Calculated properties

ordered Sn$_{0.25}$Ge$_{0.75}$O$_{2}$(02-21) (P3$_{2}$21) by r²SCAN → specific surface energy 1.06 J/m2
Gd$_{2}$MgO$_{6}$Pt (P2$_{1}$/c) by harmonic phonons in HSE06 (as a correction to r²SCAN's, with PBEsol's Born charges) → average phonon frequency (HSE06) 346 cm-1, zero-point vibrational energy calculated with HSE06 64.4 meV/atom, wavenumber of the softest cell-doubling phonon with the HSE06 hybrid functional (negative when imaginary) 57 cm-1, highest HSE06 phonon frequency 687 cm-1, rms vibrational amplitude of oxygen along a single axis at 0 K with the HSE06 hybrid functional 0.0541 angstrom, ⟨F⟩_O (HSE06) 208 N/m
CaN$_{2}$Sn$_{2}$Sr$_{2}$(101) (P2$_{1}$/m) by r²SCAN → specific surface energy 0.74 J/m2
Ba$_{5}$Mn$_{4}$O$_{21}$Y$_{8}$ (I4/m) by HSE06, on the structure from r²SCAN+U → optical dielectric constant ε$_{∞}$ calculated with HSE06 4.04
BMoNb(101) (Cmcm) by r²SCAN → specific surface energy 3.07 J/m2
Li2ZnF4 (Imma), temperature: 300 by HSE → c-axis κ$_{l}$ at room temperature obtained by solving the BTE at the HSE06 level 3.35 W/(m·K), increase in lattice thermal conductivity on isotopic purification at room temperature (HSE06) 0.6 %
quartz-type AsBO$_{4}$ by r²SCAN → atomic volume 10.3 Å^3/atom; vs experiment: volume = 10.25 Å³/atom (diffraction)
AcAsO (Cmcm) by r²SCAN → net spin moment 0.00 Bohr magnetons per atom
BHf$_{5}$Sb$_{3}$ (P6$_{3}$/mcm) by r²SCAN → mass density 12.09 g/cm3, energy relative to the most stable decomposition products -10 meV/atom, energy of cohesion 5.75 eV atom⁻¹, DOS at the Fermi level 0.29 per eV per atom
Sc3Ge7 (Cmmm), (151) surface by r²SCAN → workfunction 4.22 eV
ordered In$_{0.75}$Al$_{1.25}$O$_{3}$ (Ia-3d) by HSE → net spin moment 0.00 Bohr magnetons per atom
KS$_{2}$Sb (P2$_{1}$/c) by r²SCAN → high-frequency dielectric constant ε$_{∞}$ 5.47
Ho$_{3}$S$_{7}$Sc$_{2}$ (Cm) by GGA-PBEsol → K$_{0}$ 90 GPa
HfRe(210) (Pm-3m) by r²SCAN → workfunction 3.94 eV
stannite-type CuGaSe$_{4}$Zn$_{2}$ by HSE → computed minimum direct band gap 1.80 eV, computed band gap in the presence of spin-orbit coupling 1.72 eV
BiO$_{3}$Sr (R3) by r²SCAN → modulus of rigidity 36 GPa, Young modulus 97 GPa
Ag$_{3}$Se$_{4}$Ti (P-43m) by r²SCAN → modulus of rigidity 7 GPa, Young modulus 19 GPa
La$_{6}$MoO$_{12}$ (R-3) by r²SCAN+rVV10 → mass density 6.18 g/cm3, energy relative to the most stable decomposition products 9 meV/atom, energy of cohesion 6.92 eV atom⁻¹
CdI2-type HfTe$_{2}$ by r²SCAN+rVV10 → computed band gap E$_{g}$ 0.00 eV
ZrGa4C4 (P-3m1) by r²SCAN → atomic volume 12.4 Å^3/atom
B2 MnNi (Pm-3m) by r²SCAN, at 300 K with vibrations → mean atomic volume at room temperature (r²SCAN, lattice vibrations included) 12.59 Å^3/atom; vs experiment: volume = 13.23 Å³/atom (diffraction)
Ca5Al6O14 (Cmc21) by Boltzmann equation in the hybrid HSE06 → wave-like tunneling fraction of κ$_{L}$ at room temperature from the Boltzmann transport equation with HSE06 31.90 %, mean relative phonon linewidth at room temperature (HSE06) 2.4 %
Pb$_{2}$RbSn$_{2}$(001) (I4/mmm) by r²SCAN+rVV10 → specific surface energy 0.37 J/m2
K$_{2}$PtS$_{2}$ (Immm) by r²SCAN+rVV10 → mass density 4.74 g/cm3, energy relative to the most stable decomposition products -120 meV/atom, energy of cohesion 3.94 eV atom⁻¹